Computed values

compound	space group	system	theory	result	measured
Zr₃TaC₂N₂	R3̄m	+1.5% biaxial strain in the (0001) plane	r2SCAN meta-GGA	lattice constant a 3.290 Å; lattice constant c 31.43 Å; density 8.566 g/cm³; mean distance to the nearest neighbour 2.290 Å; shortest distance from C to its first shell of neighbours 2.271 Å; longest distance from C to its first shell of neighbours 2.310 Å	-
B₇P₂As₃Sb₂	R3m	-	r2SCAN meta-GGA	lattice constant a 3.433 Å; lattice constant c 58.98 Å; density 5.014 g/cm³; mean distance to the nearest neighbour 2.047 Å	-
Nb₅Mo₃	P4/mmm	at 1.5 GPa	r2SCAN meta-GGA	lattice constant a 3.225 Å; lattice constant c 12.98 Å; density 9.258 g/cm³; mean distance to the nearest neighbour 2.767 Å; shortest distance from Mo to its first shell of neighbours 2.756 Å; longest distance from Mo to its first shell of neighbours 2.796 Å	-
LiScSTe	P3m1	-	r2SCAN meta-GGA	lattice constant a 4.003 Å; lattice constant c 6.910 Å; density 3.664 g/cm³; mean distance to the nearest neighbour 2.526 Å; mean distance from Sc to its 3 nearest neighbours 2.592 Å	-
CuPt-ordered InGaP2	R3m	-	r2SCAN meta-GGA	lattice constant a 4.013 Å; lattice constant c 19.75 Å; density 4.458 g/cm³; mean distance to the nearest neighbour 2.409 Å; shortest distance from In to its first shell of neighbours 2.502 Å; longest distance from In to its first shell of neighbours 2.553 Å	-
SnGe2C	R3m	+2% biaxial strain in the (0001) plane	r2SCAN meta-GGA	lattice constant a 3.857 Å; lattice constant c 18.65 Å; density 5.723 g/cm³; mean distance to the nearest neighbour 2.182 Å; shortest distance from Ge to its first shell of neighbours 1.999 Å; longest distance from Ge to its first shell of neighbours 2.642 Å	-
TaRhNi2	P4/mmm	-	r2SCAN meta-GGA	lattice constant a 3.693 Å; lattice constant c 3.774 Å; density 12.94 g/cm³; mean distance to the nearest neighbour 2.611 Å	-
ordered Sn₀.₃Si₀.₇	I4̄m2	at 1.5 GPa	r2SCAN meta-GGA	lattice constant a 4.034 Å; lattice constant c 28.96 Å; density 3.895 g/cm³; mean distance to the nearest neighbour 2.455 Å; shortest distance from Sn to its first shell of neighbours 2.546 Å; longest distance from Sn to its first shell of neighbours 2.724 Å	-
TiNbO₄	Cmmm	-	r2SCAN meta-GGA	lattice constant a 6.632 Å; lattice constant b 6.769 Å; lattice constant c 2.969 Å; density 5.102 g/cm³; mean distance to the nearest neighbour 1.985 Å	-
SiO₂	C2	-0.8% biaxial strain in the (010) plane	HSE06 hybrid DFT	lattice constant a 5.062 Å; lattice constant b 8.730 Å; lattice constant c 8.298 Å; density 2.177 g/cm³; mean distance to the nearest neighbour 1.607 Å; shortest distance from Si to its first shell of neighbours 1.605 Å	unstrained SiO2 (amorphous, fused quartz): density 2200 kg/m³ (298 K)
SrMgPtGe₂	I4̄m2	+0.75% biaxial strain in the (001) plane	r2SCAN meta-GGA	lattice constant a 4.322 Å; lattice constant c 11.07 Å; density 7.262 g/cm³; mean distance to the nearest neighbour 2.731 Å; shortest distance from Pt to its first shell of neighbours 2.628 Å; longest distance from Pt to its first shell of neighbours 2.628 Å	-
Ga₂Al₃P₃As₂	R3m	+0.5% biaxial strain in the (0001) plane	r2SCAN meta-GGA	lattice constant a 3.945 Å; lattice constant c 47.95 Å; density 3.570 g/cm³; mean distance to the nearest neighbour 2.392 Å; shortest distance from P to its first shell of neighbours 2.367 Å; longest distance from P to its first shell of neighbours 2.400 Å	-
AlB₂N₃	P6₃mc	at 12 GPa	r2SCAN meta-GGA	lattice constant a 2.711 Å; lattice constant c 13.45 Å; density 3.516 g/cm³; mean distance to the nearest neighbour 1.581 Å; shortest distance from Al to its first shell of neighbours 1.743 Å; longest distance from Al to its first shell of neighbours 1.858 Å	-
CsNa₂RhCl₆	R3̄	-	r2SCAN meta-GGA	lattice constant a 6.673 Å; lattice constant c 24.10 Å; density 2.651 g/cm³; mean distance to the nearest neighbour 2.555 Å; shortest distance from Rh to its first shell of neighbours 2.366 Å; longest distance from Rh to its first shell of neighbours 2.366 Å	-
ordered Sn₀.₁₂₅Ge₀.₆₂₅Si₀.₂₅	R3m	-	r2SCAN meta-GGA	lattice constant a 4.052 Å; lattice constant c 39.75 Å; density 4.742 g/cm³; mean distance to the nearest neighbour 2.442 Å	-
BaMg₂O₃	Immm	-	r2SCAN meta-GGA	lattice constant a 3.594 Å; lattice constant b 4.164 Å; lattice constant c 10.56 Å; density 4.915 g/cm³; mean distance to the nearest neighbour 2.149 Å; shortest distance from Ba to its first shell of neighbours 2.751 Å	-
HgCN2	P21/c	-3% biaxial strain in the (010) plane	r²SCAN+rVV10	lattice constant a 5.322 Å; lattice constant b 7.167 Å; lattice constant c 6.522 Å; density 6.900 g/cm³; mean distance to the nearest neighbour 1.438 Å; shortest distance from C to its first shell of neighbours 1.189 Å	HgCN2 (P21/c): a = 5.552 Å (diffraction by Liu et al., on the paper's own axes)
tetragonal BaO₂	-	-0.75% uniaxial strain along [110]	HSE06 hybrid DFT	lattice constant a 3.794 Å; density 5.687 g/cm³; mean distance to the nearest neighbour 1.879 Å; shortest distance from O to its first shell of neighbours 1.469 Å; longest distance from O to its first shell of neighbours 1.469 Å; mean transverse strain 0.205 %	unstrained BaO2 (I4/mmm): a = 3.811, c = 6.822 Å (diffraction); unstrained BaO2 (tetragonal, I4/mmm): density 5.43 g/cm³
MnFe₂Ni	R3̄m	-	r2SCAN meta-GGA	lattice constant a 2.606 Å; lattice constant c 24.94 Å; density 7.654 g/cm³; mean distance to the nearest neighbour 2.530 Å	-
Ti₄NiAg	P4/mmm	-	r2SCAN meta-GGA	lattice constant a 2.966 Å; lattice constant c 10.77 Å; density 6.276 g/cm³; mean distance to the nearest neighbour 2.714 Å; mean distance from Ag to its 14 nearest neighbours 3.056 Å	-
Zn₂SiGeSe₆	R3	-	r²SCAN+D3(BJ)	lattice constant a 6.364 Å; lattice constant c 18.68 Å; density 5.361 g/cm³; mean distance to the nearest neighbour 2.397 Å; shortest distance from Si to its first shell of neighbours 2.468 Å; longest distance from Si to its first shell of neighbours 2.476 Å	-
SrO₂	Cmcm	+1.5% uniaxial strain along [001]	r2SCAN meta-GGA	lattice constant a 5.129 Å; lattice constant b 8.250 Å; lattice constant c 4.967 Å; density 3.780 g/cm³; mean distance to the nearest neighbour 1.828 Å; shortest distance from O to its first shell of neighbours 1.495 Å	unstrained SrO2 (I4/mmm): density 4.78 g/cm³
SrRh₂B₂N	I4/mmm	at 5 GPa	r2SCAN meta-GGA	lattice constant a 3.817 Å; lattice constant c 10.07 Å; density 7.446 g/cm³; mean distance to the nearest neighbour 1.896 Å	-
BeZnSe₂	Pmc2₁	-	HSE06 hybrid DFT	lattice constant a 3.806 Å; lattice constant b 6.660 Å; lattice constant c 6.296 Å; density 4.836 g/cm³; mean distance to the nearest neighbour 2.291 Å	-